According to GFN1-xTB (tight binding), Sn3Ge5 [P-43m, #215] has a V/N of 27 A^3/atom.
According to r2SCAN+D3(BJ), COTe [R3m] has a V/N of 27 A^3/atom.
According to PET-MAD-S 1.6 (machine-learned potential), ScHf2In3 [Cmmm, #65] has a V/N of 21 A^3/atom.
At the hybrid DFT (HSE06) level, TiW2NiSi4 [Pm, #6] shows a V/N of 14 A^3/atom.
At the DFT-PBEsol level, Bi4SnSe4 [C2/m, #12] shows a V/N of 31 A^3/atom.
According to DFT (r2SCAN), BaIrGa2 [Cmcm] has a V/N of 23 A^3/atom.
At the MACE-MPA-0 (machine-learned potential) level, Co3P2O8 [P-1, #2] shows a V/N of 12 A^3/atom. Experiment gives Co3P2O8 (P21/c) a volume of 12.29 Å³/atom (diffraction).
According to r2SCAN+D4, C50H60N4S2 [P-1] (at 2 GPa) (remark: doubtful: the cell isn't fully relaxed) has a V/N of 8 A^3/atom. In the lab, C50H60N4S2 (P-1) at ambient pressure shows a volume of 9.71 Å³/atom (293 K, diffraction).
According to DFT-PBEsol, FeCo2Ga4 [I4/mmm, #139] has a V/N of 13 A^3/atom.
According to rigid-ion Morse (force field), MgFe2O4 [Imma, #74] has a V/N of 10 A^3/atom. As measured, MgFe2O4 (P4122) has a volume of 9.98 Å³/atom (diffraction).
At the LAK level, Tl3AsS3 [R3m, #160] (ε_biax = -1.6% in the (0001) plane) shows a V/N of 30 A^3/atom. Experiment gives unstrained Tl3AsS3 (R3m) a volume of 26.41 Å³/atom (diffraction).
According to SevenNet-0 (machine-learned potential), BaHgGe [P6_3/mmc, #194] has a V/N of 32 A^3/atom.
According to DFT (r2SCAN), In4ZrTe4 [P-1, #2] (ε_[001] = +1%, uniaxial) has a V/N of 33 A^3/atom.
According to DFT (r2SCAN), Rb2KAg3Sb2 [R-3m, #166] (ε_biax = +2% in the (10-10) plane) has a V/N of 34 A^3/atom.
At the r2SCAN+D3(BJ) level, Hf5S2Se4Te4 [P3m1, #156] shows a V/N of 27 A^3/atom.
According to SevenNet-l3i5 (machine-learned potential), SrTl2As2 [R-3m, #166] has a V/N of 33 A^3/atom.
At the DFT (r2SCAN) level, CaZnSn4 [Immm, #71] shows a V/N of 26 A^3/atom.
At the SOGGA level, NbRh [Cmmm] shows a V/N of 15 A^3/atom. Experiment gives NbRh (P4/mmm) a volume of 15.38 Å³/atom (diffraction).
At the PET-OMat-S (machine-learned potential) level, MgV2O4 [R3m, #160] (remark: not the ground state) shows a V/N of 11 A^3/atom. Measurements on MgV2O4 (Fd-3m) find a volume of 10.66 Å³/atom (diffraction).
At the DFT-PBEsol level, MgWS4 [P2/c, #13] shows a V/N of 20 A^3/atom.
At the PET-OMat-S (machine-learned potential) level, RbCoC4O4 [I-4] shows a V/N of 19 A^3/atom. In experiments on RbCoC4O4 (C2/c), the volume is 19.09 Å³/atom (diffraction).
At the DFT-PBEsol level, Ga2TeS [P4/mmm, #123] (under 3 GPa pressure) shows a V/N of 20 A^3/atom.
At the rev-vdW-DF2 level, TaPtS2Te2 [P2/m, #10] shows a V/N of 23 A^3/atom.
According to GFN1-xTB (tight binding), CSi3 [Pmmn, #59] has a V/N of 16 A^3/atom.